DFT results

* Ba3VRu2O9 (P6_3/mmc): r2SCAN meta-GGA largest single-site spin moment (m_max) 0.030 μ_B
* Hg2Be2S3Se (P3m1): SevenNet-l3i5 (machine-learned potential) (remark: without LO-TO splitting) highest optical phonon frequency at Γ 592 cm-1
* GaI3, nanosheet, at the lattice parameters of InI3: DFT (PBEsol) valence band maximum below the vacuum level 6.12 eV
* LiPd2Sb (Fm-3m): rev-vdW-DF2 D(E) averaged from about 0.2 eV below to about 0.2 eV above E_F 0.437 states/eV per atom, mean Fermi speed 7.414 10⁵ m/s, Voigt–Reuss–Hill shear modulus 23.73 GPa, E_VRH 66.13 GPa, elastic constant C11 113.9 GPa, elastic constant C12 98.42 GPa
* Pb2HfTiO6 (I4mm): DFT (PBE) hole conductivity effective mass (directional harmonic mean) 0.509 m_0
* gamma-CuBr (F-43m): GFN1-xTB (tight binding) computed E_g (direct) 2.183 eV [measured: band gap 3.0 eV (approximate)]
* rutile TiO2 (P4_2/mnm): GFN1-xTB (tight binding) energy relative to the C2/m phase 8.28 meV per atom
* WMoTe4 (P-3m1), biaxially strained by +0.75% in the (0001) plane: rev-vdW-DF2 volume per atom 25.7 Å³/atom
* Fe2CoNi (R-3m): DFT (PBE) total magnetic moment per atom 1.78 μB/atom
* Ge3Si3N8 (R3), biaxially strained by +1% in the (0001) plane: PBE+D3(BJ) (remark: doubtful) hole conductivity effective mass (directional harmonic mean) 1.429 m_0
* Zn3O2S (Imm2), at 6 GPa: DFT (PBEsol) (remark: doubtful) hole conductivity effective mass (directional harmonic mean) 0.297 m_0
* Ta3Nb4TiC4 (P3m1): MACE-MPA-0 (machine-learned potential) formation enthalpy -0.58 eV per atom
* Ba2RuTaO6 (P4/mmm), biaxially strained by +3.6% in the (001) plane: SevenNet-0 (machine-learned potential) volume per atom 14.5 Å³/atom
* Ni3Fe (R-3m), -2.4% uniaxial strain along [0001]: DFT (PBEsol) a-axis length 2.474 Å, c-axis lattice parameter 23.60 Å, mass per unit volume 9.232 g/cc, average nearest-neighbor distance 2.430 Å, smallest first-neighbour distance of iron 2.429 Å, maximum first-shell Fe–neighbour separation r_max 2.474 Å
* Ge2SeTe (P4/mmm): MACE-MPA-0 (machine-learned potential) compression modulus 56 GPa [measured: Ge2SeTe (alloy, R3m): bulk modulus 43 GPa (synchrotron powder XRD in a diamond anvil cell)]
* MgNiO2 (R-3m): DFT (PBEsol) (remark: doubtful) computed energy band gap 1.01 eV
* hcp Co (P6_3/mmc): DFT-LDA D(E) averaged from about 0.2 eV below to about 0.2 eV above E_F 0.960 states/eV per atom, mean Fermi speed 3.369 10⁵ m/s, spin polarisation in the vicinity of the Fermi level -34.35 %, largest single-site spin moment (m_max) 1.504 μ_B [measured: ordered moment 1.71 μB (powder, for Co)]
* WS2 (P6_3/mmc), (0001) biaxial strain, ε_∥ = +3%, ε_⊥ = 0: DFT-LDA total energy per atom referenced to zero strain 28.39 meV per atom, average in-plane stress (tensile positive) 8.568 GPa
* rock-salt ScN (Fm-3m), biaxially strained by -1.5% in the (001) plane: PET-MAD-S 1.6 (machine-learned potential) total energy per atom referenced to zero strain 8.183 meV per atom, average in-plane stress (tensile positive) -8.022 GPa
* CaZn2 (Imma): PBE+D3 formation enthalpy -0.27 eV per atom [measured: formation enthalpy -22.5 kcal/mol (298 K)]
* Ti2NbVSi4 (Pmmm): PET-OMAD-S (machine-learned potential) (remark: without LO-TO splitting) highest optical phonon frequency at Γ 413 cm-1
* AlBNP (P3m1): DFT (PBEsol) (remark: doubtful) static dielectric constant ε_0 10.4
* YSc5In2N8 (R3m), +4.5% uniaxial strain parallel to [11-20]: DFT (PBE) volume per atom 12.6 Å³/atom
* Na2PdBr3Cl (Amm2): DFT (PBEsol) (remark: doubtful) hole conductivity effective mass (directional harmonic mean) 1.976 m_0
* CsNbO3 (Amm2): DFT (PBEsol) (remark: doubtful: it includes the strain energy of another functional's geometry) formation enthalpy -2.45 eV per atom
* CsCl-type MgPd: DFT-LDA (remark: doubtful) mean Fermi speed 6.097 10⁵ m/s
* CdCu2O3 (I-4m2): MACE-MPA-0 (machine-learned potential) (remark: doubtful: it relaxed to a cell whose proportions differ from the given one's by over 8%) compression modulus 92 GPa
* Sb8Se6Te5S, nanosheet, biaxially strained in plane by +3%: GLLB-SC hole conductivity effective mass (directional harmonic mean) 0.491 m_0
* Ba2ZrTiO6 (Fm-3m): DFT (PBE) volume per atom 14.1 Å³/atom
* CdMgW2O8 (P2): DFT (PBE) (remark: doubtful) hole conductivity effective mass (directional harmonic mean) 2.442 m_0
* SnAl (P6_3/mmc): DFT (PBEsol) (remark: doubtful) total density of states (TDOS) at E_F 0.446 states/eV per atom, mean Fermi speed 6.727 10⁵ m/s
* Cd2ZnCl6 (P-3m1), +1.5% uniaxial strain parallel to [11-20]: r²SCAN+D3(BJ) a-axis length 3.721 Å, c-axis lattice parameter 17.45 Å, mass per unit volume 3.950 g/cc, average nearest-neighbor distance 2.566 Å, smallest first-neighbour distance of chlorine 2.471 Å, maximum first-shell Cl–neighbour separation r_max 2.630 Å